Crystal  Space group  Case  Theory  Remark  Computed band gap [eV]  observed
aluminum gallium fluoride Al3GaF12  Im-3m, No. 229  -  HSE06@PBE  -  8.59  -
HfSnSi2O8  I-4m2, No. 119  -  DFT (PBE)  -  2.63  -
AlPO4  P21  -  DFT (r2SCAN)  -  6.05  AlPO4 (phase not stated): optical gap 8.1 eV
rock-salt NaH  -  -  GW (G0W0@PBEsol)  -  5.97  -
potassium platinum carbide K2PtC2  P-3m1, No. 164  -  HSE06@PBE  -  1.70  -
Ag3Cd intermetallic  Pnnm, No. 58  (100)-oriented surface, 7.5 Å film  DFT (PBEsol)  -  0.00  -
Al2NP  P3m1, No. 156  -  WC  -  0.00  -
cadmium tin oxide CdSnO3  Pnma, No. 62  (001)-oriented surface, 8.3 Å film  DFT (PBE)  -  0.65  bulk CdSnO3 (Pnma): optical gap 3.0 eV (at an unstated temperature)
ilmenite-type MgSnO3  R-3, No. 148  -  DFT (LDA)  -  2.50  MgSnO3 (phase not stated): optical gap 3.38 eV (film, direct allowed, spray-deposited from 1:1 Mg:Sn solution, annealed at 500 C, Tauc plot)
In4AlPAs4  Imm2, No. 44  -  r2SCANh  -  1.03  -
ZrSn2Se3S3  -  two-dimensional (2D) nanosheet  HSE03  -  1.05  -
fluorite CaF2  -  -  hybrid DFT (HSE06)  -  9.49  band gap 12.6 eV
MnBi2Te4  R-3m  sheet, 1 layer  rev-vdW-DF2  -  0.61  MnBi2Te4 (R-3m): band gap 0.06 eV (film, 2 layers, 7 eV laser ARPES)
calcium molybdenum oxide CaMoO4  I41/a, No. 88  -  hybrid DFT (HSE06)  -  4.86  band gap 4.76 eV (single crystal, optical absorption edge)
SnSi3C4  P-43m, No. 215  -  GW (G0W0@PBE)  -  2.34  -
platinum sulfide PtS  P42/mmc, No. 131  (101)-oriented surface, 15.3 Å film  PBE0@PBE  -  2.16  bulk PtS (P42/mmc): optical gap 0.8 eV (298 K)
MgHgSi2S5O  P1  -  HSE06@PBE  -  1.69  -
zirconium platinum silicide ZrPtSi  F-43m, No. 216  -  HSE06@PBE  -  1.53  -
indium gallium zinc oxide InGaZnO4  R3m, No. 160  (11-20)-oriented surface, 8.3 Å film  hybrid DFT (HSE06)  -  3.00  bulk InGaZnO4 (phase not stated): band gap 3.4 eV
indium gallium bismuth iodide InGaBiI  P63mc, No. 186  (10-10)-oriented surface, 8.8 Å film  PBE+D3  -  0.00  -
lithium chloride LiCl  P63mc, No. 186  (10-10)-oriented surface, 3.4 Å film  hybrid DFT (HSE06)  -  7.24  bulk LiCl (rock-salt, Fm-3m): band gap 9.5 eV (approximate)
Pb4SnSeTe2S2  Imm2  -  MS2  doubtful: the gap is so narrow that the bands may be crossed or inverted  0.08  -
MgCd4Se2Te3  I-4m2, No. 119  -  DFT (LDA)  -  0.61  -
WMoO6  Pmc21  -  HSE06@PBE  -  2.95  -